At the DFT-PBE level, Al6Se7 (P21/m, #11) shows a density of 4.207 g/cc, a nearest-neighbor distance averaged over all atoms of 2.547 Å, an a-axis lattice constant of 8.874 Å, a b-axis length of 3.830 Å, a unit-cell parameter c of 16.87 Å and a lattice angle β of the conventional cell of 100.3 °.

According to DFT (r2SCAN), A15 V3Ge (Pm-3n) (-1.5% biaxial strain in the (001) plane) has a density of 7.144 g/cc, a nearest-neighbor distance averaged over all atoms of 2.399 Å, a distance from germanium to the closest atom in its first coordination shell of 2.621 Å, a distance from germanium to the furthest atom in its first coordination sphere of 2.662 Å and an out-of-plane strain ε⊥ for the (001) orientation of 1.458 %.

According to DFT-PBEsol, RuTaNbO6 (C2/m, #12) has a density of 7.700 g/cc, a nearest-neighbor distance averaged over all atoms of 1.983 Å, an a-axis lattice constant of 8.984 Å, a b-axis length of 6.726 Å, a unit-cell parameter c of 7.389 Å and a lattice angle β of the conventional cell of 114.5 °.

At the DFT-PBEsol level, Y2AlBN4 (Pm) shows a density of 5.076 g/cc, a nearest-neighbor distance averaged over all atoms of 1.854 Å, an a-axis lattice constant of 3.412 Å, a b-axis length of 3.713 Å, a unit-cell parameter c of 7.050 Å and a lattice angle β of the conventional cell of 95.73 °.

According to DFT-PBEsol, KEuHfMoO6 (F-43m, #216) has a density of 7.259 g/cc, a nearest-neighbor distance averaged over all atoms of 2.135 Å, an a-axis lattice constant of 8.009 Å and an average of the 6 shortest interatomic distances from the Mo site of 1.948 Å.

According to DFT-PBE, Cr3NbN4 (P4/mmm, #123) has a density of 6.632 g/cc, a nearest-neighbor distance averaged over all atoms of 2.070 Å, an a-axis lattice constant of 3.016 Å, a unit-cell parameter c of 8.391 Å and an average of the 6 shortest interatomic distances from the Cr site of 2.114 Å.

According to DFT-PBEsol, ZrHfO4 (Cmmm) has a density of 7.368 g/cc, a nearest-neighbor distance averaged over all atoms of 2.080 Å, an a-axis lattice constant of 6.827 Å, a b-axis length of 6.842 Å, a unit-cell parameter c of 3.220 Å and an average of the 6 shortest interatomic distances from the Hf site of 2.080 Å.

At the DFT (r2SCAN) level, Cd3STe2 (I4/mmm, #139) shows a density of 6.630 g/cc, a nearest-neighbor distance averaged over all atoms of 2.793 Å, an a-axis lattice constant of 4.172 Å, a unit-cell parameter c of 17.98 Å and an average of the 6 shortest interatomic distances from the Cd site of 2.971 Å.

According to DFT-PBE, orthorhombic perovskite cadmium metastannate has a density of 7.310 g/cc, a nearest-neighbor distance averaged over all atoms of 2.134 Å, an a-axis lattice constant of 5.675 Å, a b-axis length of 8.037 Å, a unit-cell parameter c of 5.560 Å and a smallest separation between any tin atom and another atom of 2.086 Å. As measured, it has a density of 7.615 g/cm³ (perovskite type, X-ray cell volume) and a = 5.577, b = 7.874, c = 5.458 Å (single crystal, 300 K, on the paper's own axes).

At the DFT-PBEsol level, PrSmO3 (P3m1) shows a density of 7.904 g/cc and a nearest-neighbor distance averaged over all atoms of 2.325 Å.

According to DFT-PBE, Rb2AuInI6 (P4/mmm) has a density of 4.846 g/cc, a nearest-neighbor distance averaged over all atoms of 3.173 Å, an a-axis lattice constant of 5.949 Å, a unit-cell parameter c of 12.05 Å and an average of the 12 shortest interatomic distances from the Rb site of 4.233 Å.

According to DFT-PBEsol, Cd4SSe2Te (Pm, #6) has a density of 5.567 g/cc, a nearest-neighbor distance averaged over all atoms of 2.601 Å, an a-axis lattice constant of 7.057 Å, a b-axis length of 4.327 Å, a unit-cell parameter c of 7.496 Å and a lattice angle β of the conventional cell of 90.12 °.